In5P3Sb2 (space group C2), neutral In vacancy (site 3 of 3), 40-atom cell by HSE06 => calculated largest eigenvalue gap in the neighborhood of the Fermi level 0.627 eV, calculated energy of the lowest unoccupied state relative to the highest occupied state 0.000 eV
Ga₃NP₂ (space group Imm2) by DD-RSH-CAM => calculated largest eigenvalue gap in the neighborhood of the Fermi level 1.131 eV, calculated energy of the lowest unoccupied state relative to the highest occupied state 1.131 eV
double perovskite FeNaCs₂Cl₆ by HSE06 => calculated largest eigenvalue gap in the neighborhood of the Fermi level 3.089 eV, calculated energy of the lowest unoccupied state relative to the highest occupied state 3.089 eV, largest single-site spin moment (m_max) 4.197 Bohr magnetons [measured: band gap = 2.07 eV, ordered moment = 3.4 μB (for Fe, 1.5 K, neutron powder diffraction)]
Zn₅MgS₅Se (space group Pm), neutral sulfur vacancy (VS) (site 2 of 5), periodic cell with 24 atoms by AK13 => calculated largest eigenvalue gap in the neighborhood of the Fermi level 2.292 eV, calculated energy of the lowest unoccupied state relative to the highest occupied state 2.292 eV
ordered GeSb₂S₀.₅Te₃.₅ (space group Pm), neutral antimony vacancy (VSb) (site 1 of 4), periodic cell with 28 atoms by rVV10 => calculated largest eigenvalue gap in the neighborhood of the Fermi level 0.300 eV, calculated energy of the lowest unoccupied state relative to the highest occupied state 0.000 eV
bixbyite In₂O₃ (space group Ia-3) by DD-PBE0 => calculated largest eigenvalue gap in the neighborhood of the Fermi level 3.123 eV, calculated energy of the lowest unoccupied state relative to the highest occupied state 3.123 eV [measured: band gap = 2.6 eV (cubic, indirect, forbidden)]
Al₂In₅As₄Sb₃ (space group Cm) by HSE06 => calculated largest eigenvalue gap in the neighborhood of the Fermi level 0.454 eV, calculated energy of the lowest unoccupied state relative to the highest occupied state 0.454 eV
sodium silver hafnium sulfide (NaAg₃HfS₄) (space group P-43m), sodium-site mercury (HgNa), 1 out of 4 by optB88-vdW => calculated largest eigenvalue gap in the neighborhood of the Fermi level 1.249 eV, calculated energy of the lowest unoccupied state relative to the highest occupied state 0.072 eV